Simulation summary

We ran DD-r2SCANH with spin-orbit coupling on rhombohedral NbZrBa₂O₆ [R3̄m, no. 166] and found that its calculated bandgap is 0.62 eV.
We ran r2SCAN+rVV10 on tetragonal Bi₂CuAc [I4/mmm, no. 139] and found that its calculated bandgap is 0.00 eV.
When monoclinic SnKRbO₃ [C2/c, no. 15] is calculated with HSE06, the calculated bandgap is 3.84 eV.
When LiZn2BS4 [Pmc21] is calculated with an optimally tuned hybrid with spin-orbit coupling, the calculated bandgap is 5.02 eV.
We ran r2SCAN on monoclinic Hf₄Cd₃Mg₅O₁₆ [C2, no. 5] and found that its calculated bandgap is 3.72 eV.
We ran HSE06 on Ag2BeSiSe2S2 [Pc] and found that its calculated bandgap is 3.01 eV.
We ran HSE06 on cubic BaCl2 [Fm-3m] and found that its calculated bandgap is 6.91 eV.
We ran HSE06 on tetragonal AlPrCaO₄ [I4mm, no. 107] (remark: 4f levels left out) and found that its calculated bandgap is 4.51 eV.
We ran GW (G0W0 from r2SCAN) on tetragonal InKSe₂ [I4/mcm, no. 140] (start: r²SCAN) and found that its calculated bandgap is 3.18 eV. As measured, InKSe2 (C2/c) has an optical gap of 2.71 eV (at an unstated temperature, from a Tauc plot of absorption, on a film).
We ran HSE06 on hexagonal Be₄TeO₇ [P6₃mc, no. 186] and found that its calculated bandgap is 4.65 eV.
We ran HSE06 on Zn4P6N12S [I-43m] and found that its calculated bandgap is 5.83 eV.
When rhombohedral Bi₄CuNiMg₂Y₂ [R3m, no. 160] is calculated with HSE06+D3, the calculated bandgap is 0.00 eV.
When orthorhombic ZnBa₂S₃ [Pnma, no. 62] is calculated with HSE06, the calculated bandgap is 3.03 eV. As measured, it has a band gap of 3.18 eV (powder, optical absorption spectrum).
We ran HSE06 with spin-orbit coupling on rhombohedral Sn₃Pb₇Au₃Pt₇Zr₄Sc₃Th₃ [R3m, no. 160] and found that its calculated bandgap is 0.45 eV.
When magnetoplumbite-type lead hexaaluminate is calculated with HSE06, the calculated bandgap is 5.78 eV.
We ran r2SCAN on rhombohedral TaYPbSrO₆ [R3, no. 146] and found that its calculated bandgap is 4.04 eV.
We ran HSE06 on monoclinic zinc chloride and found that its calculated bandgap is 5.57 eV.
We ran vdW-DF-cx on rhombohedral SnPt₃Rb₂Te₆ [R3̄m, no. 166] and found that its calculated bandgap is 0.00 eV.
When trigonal Hf₂Pb₂Ge₁₁O₃₀ [P3̄1m, no. 162] is calculated with r2SCAN+rVV10, the calculated bandgap is 1.59 eV.
When Bi2WO6 [Aea2] is calculated with r2SCAN, the calculated bandgap is 2.52 eV.
When monoclinic NiFeTiZrSb₂ [P2₁/m, no. 11] is calculated with HSE06, the calculated bandgap is 0.00 eV.
We ran r2SCAN on tetragonal Cu₆SbAsS₈ [P4̄2m, no. 111] and found that its calculated bandgap is 0.00 eV.
When triclinic SrCaS₂O₈ [P1̄, no. 2] is calculated with HSE06, the calculated bandgap is 7.83 eV.
We ran r2SCAN+U on triclinic ZnMn₁₂Al₇Si₁₁O₄₈As [P1, no. 1] and found that its calculated bandgap is 2.23 eV.
When trigonal Sn₂Th₂Sr₃As₆ [P3̄m1, no. 164] is calculated with HSEsol, the calculated bandgap is 0.00 eV.
When tetragonal trimolybdenum phosphide [I4̄2m, no. 121] is calculated with HSE06, the calculated bandgap is 0.00 eV. Measurements on Mo3P (I-42m) find a band gap of 0 eV (a metal, no gap).
When tetragonal Pt₂Fe₄Ca [P4₂/mnm, no. 136] is calculated with r2SCAN, the calculated bandgap is 0.00 eV.
When monoclinic TiPbO₄ [P2/c, no. 13] is calculated with HSE06, the calculated bandgap is 3.04 eV.
We ran HSE06 on MoSeS [P-6m2] and found that its calculated bandgap is 1.03 eV. As measured, MoSeS (P3m1) has a band gap of 1.96 eV (film, 1 layer, 13 K, scanning tunnelling spectroscopy).
We ran HSE06 on monoclinic Ta₂HfCaO₈ [C2/c, no. 15] and found that its calculated bandgap is 5.84 eV.
When CaMgSn2N4 [R-3m] is calculated with HSE06, the calculated bandgap is 2.95 eV.
When orthorhombic Hg₃Cs₂Te₄ [Ibam, no. 72] is calculated with r2SCAN+rVV10, the calculated bandgap is 1.51 eV.